Simulation summary

According to PBEsol, monoclinic W₃MoO₁₂ (Cm, #8) (at 5 GPa) has a theoretical smallest direct gap of 1.028 eV.
In experiments on unstrained CdTe (F-43m), the band gap is 1.47 eV (direct). According to PBE+SOC, CdTe (lattice fixed to that of HgTe) has a theoretical smallest direct gap of 0.251 eV.
In experiments on unstrained CaCd2P2 (P-3m1), the band gap is 1.58 eV (powder, photoluminescence). At the HSE06@PBE level, CaCd2P2 (P-3m1) (-0.8% uniaxial strain along [11-20]) shows a theoretical smallest direct gap of 1.673 eV.
At the PBE+D3(BJ) level, monoclinic Sn₂Se₃S (Cm, #8) shows a theoretical smallest direct gap of 0.823 eV.